{"formula": "CaCu4In", "sg": "F-43m", "case": "+1.5% uniaxial strain along [001], other dimensions held", "xc": "HSE03", "theoretical band gap [eV]": 0.0}
{"formula": "rock-salt hafnium carbide", "sg": "#225", "xc": "PET-OMAD-S (machine-learned potential)", "shear modulus (Hill average) [GPa]": 160.0, "Young's modulus (Hill average) [GPa]": 388.8, "elastic constant C11 [GPa]": 513.5, "elastic constant C12 [GPa]": 84.03, "elastic constant C44 [GPa]": 131.2, "highest zone-centre vibration of the computed cell [cm⁻¹]": 562.1, "experimental value": "shear modulus = 193 GPa (polycrystal, 298 K, C/Hf 0.967, adjusted to zero porosity), Young's modulus = 428 GPa (nanoindentation), C11 = 500 GPa, C12 = 114 GPa (B1 NaCl, 298 K), C44 = 180 GPa"}
{"formula": "cubic Y4AsN3", "sg": "#221", "xc": "vdW-DF2", "volume [Å³ per atom]": 18}
{"formula": "trigonal Al3ZnY2", "sg": "#156", "xc": "DFT-PBEsol", "volume [Å³ per atom]": 20}
{"formula": "tetragonal Sr2HFCl2", "sg": "#115", "xc": "SevenNet-l3i5+D3(BJ) (machine-learned potential)", "volume [Å³ per atom]": 20}
{"formula": "B1 beryllium telluride", "xc": "LDA (VWN)", "density of states within about 0.2 eV of the Fermi level [states/eV per atom]": 0.310, "mean Fermi velocity [10⁵ m/s]": 6.576}
{"formula": "orthorhombic PdBaP2", "sg": "#63", "xc": "DFT-r2SCAN", "density of states within about 0.2 eV of the Fermi level [states/eV per atom]": 0.335}
{"formula": "hexagonal TiHf2N", "sg": "#194", "xc": "SevenNet-0 (machine-learned potential)", "elastic constant C44 [GPa]": 26.16, "Poisson's ratio (Hill average)": 0.366, "longitudinal speed of sound in a polycrystal [km/s]": 4.225, "transverse speed of sound in a polycrystal [km/s]": 1.943, "elastic Debye temperature [K]": 257.0}
{"formula": "orthorhombic GaAlSrPo4", "sg": "#23", "xc": "DFT-r2SCAN", "lowest optical phonon at the zone centre (negative if imaginary) [cm⁻¹]": 29.51}
{"formula": "cubic Al8PtNi3", "sg": "#221", "xc": "DFT-HSE06", "volume [Å³ per atom]": 16}
{"formula": "trigonal Al2GaP3", "sg": "#156", "case": "at a pressure of 4 GPa", "xc": "DFT-PBEsol", "volume [Å³ per atom]": 19}
{"formula": "rhombohedral Li2CsAs", "sg": "#166", "xc": "LDA (VWN)", "mean electron effective mass [electron masses]": 0.18}